Computed values

| compound | symmetry | system | functional | calculated lowest direct bandgap [eV] | measured |
|---|---|---|---|---|---|
| GeSi | P21 | - | HSE06@PBE | 1.166 | - |
| cubic strontium hafnate | Pm-3m | - | GGA-PBE | 4.039 | SrHfO3 (Pnma): band gap 6.1 eV (film, spectroscopic ellipsometry) |
| YAlO3 (yttrium orthoaluminate) | I4/mcm | at 16 GPa | GGA-PBEsol | 3.594 | - |
| Cs3Cl2Br | Immm | -3.6% uniaxial strain along [100] | HSE | 5.833 | - |
| GeHfO4 | Cmmm | - | PBE0@PBE | 4.167 | - |
| cubic barium titanate | Pm-3m | under biaxial strain of +2.4% in the (001) plane | GW (G0W0 from LDA) | 3.109 | unstrained BaTiO3 (Pm-3m): band gap 3.41 eV (thermal gap from high-temperature equilibrium conductivity (above 600 C), conductivity minimum vs PO2) |
| AlGa2N3 | P3m1 | under biaxial strain of +1.5% in the (0001) plane | HSE06@PBE | 3.584 | AlGa2N3 (alloy, P63mc): band gap 4.09 eV (film, photoluminescence peak) |
| CdZn3O4 | Amm2 | - | GGA-PBE | 0.220 | CdZn3O4 (alloy, P63mc): band gap 2.46 eV (film, near-band-edge luminescence) |